DFT results

SrLu$_{2}$S$_{4}$ (Pnma, orthorhombic)
functional: HSE06+D3
cell volume per atom: 23 Å³ per atom

Ge(SO4)2 (C2/c)
functional: r2SCAN+rVV10
cell volume per atom: 13 Å³ per atom

Pr6Ga11NbO28 (C2)
functional: DFT (r2SCAN)
cell volume per atom: 13 Å³ per atom

V$_{2}$Si$_{2}$O$_{7}$ (Fd$\bar{3}$m, cubic)
functional: DFT (r2SCAN)
cell volume per atom: 9 Å³ per atom

ordered Ag$_{2}$Te$_{0.5}$S$_{2.5}$ (P$\bar{1}$, triclinic)
functional: r2SCAN+rVV10
cell volume per atom: 22 Å³ per atom

H-LaBO$_{3}$ (P2$_{1}$/m, monoclinic)
functional: DFT (r2SCAN)
cell volume per atom: 13 Å³ per atom
experimental value: volume 12.86 Å³/atom (diffraction)

CsMgSbTe$_{3}$ (Cmc2$_{1}$, orthorhombic)
functional: r2SCAN+rVV10
cell volume per atom: 37 Å³ per atom

In4SbP3 (Amm2)
functional: r2SCAN+rVV10
cell volume per atom: 28 Å³ per atom

K$_{3}$BaNb$_{4}$O$_{12}$ (Im$\bar{3}$m, cubic)
functional: r2SCAN+rVV10
cell volume per atom: 13 Å³ per atom

Mg(ClO$_{4}$)$_{2}$ (P2$_{1}$/c, monoclinic)
functional: r2SCAN+rVV10
cell volume per atom: 12 Å³ per atom
experimental value: volume 12.82 Å³/atom (296 K, diffraction)

CaHf(BO$_{3}$)$_{2}$ (R$\bar{3}$, rhombohedral)
functional: hybrid DFT (HSE06)
cell volume per atom: 11 Å³ per atom

Y$_{2}$Bi (P4/nmm, tetragonal)
functional: r2SCAN+rVV10
cell volume per atom: 29 Å³ per atom

Tb5Te7 (C2/m)
functional: r2SCAN+rVV10
cell volume per atom: 32 Å³ per atom

Cs$_{2}$Zn$_{3}$F$_{8}$ (Cmmm, orthorhombic)
functional: DFT (r2SCAN)
cell volume per atom: 14 Å³ per atom

Li$_{5}$Cr$_{2}$V$_{3}$O$_{10}$ (P$\bar{1}$, triclinic)
functional: r2SCAN+U
cell volume per atom: 9 Å³ per atom

Fe3CoGa (Cm)
functional: DFT (r2SCAN)
cell volume per atom: 12 Å³ per atom

Sr$_{2}$Ga (Pnma, orthorhombic)
functional: r2SCAN+rVV10
cell volume per atom: 35 Å³ per atom

BiIn$_{2}$S$_{4}$ (Imma, orthorhombic)
functional: r2SCAN+rVV10
cell volume per atom: 26 Å³ per atom

cubic KNbO$_{3}$
functional: B3LYP
cell volume per atom: 13 Å³ per atom
experimental value: KNbO3 (P4mm): volume 12.98 Å³/atom (diffraction)

orthorhombic InS
functional: r2SCAN+U+rVV10
cell volume per atom: 24 Å³ per atom
experimental value: volume 23.29 Å³/atom (diffraction)

Zn3InAlSe6 (R3)
functional: r2SCAN+rVV10
cell volume per atom: 24 Å³ per atom

Bi$_{8}$Se$_{3}$ (R$\bar{3}$m, rhombohedral)
functional: r2SCAN+D4
cell volume per atom: 33 Å³ per atom

Y2AuSn (Fm-3m)
functional: r2SCAN+rVV10
cell volume per atom: 25 Å³ per atom

Mg$_{5}$CdS$_{6}$ (P31m, trigonal)
functional: hybrid DFT (HSE06)
cell volume per atom: 23 Å³ per atom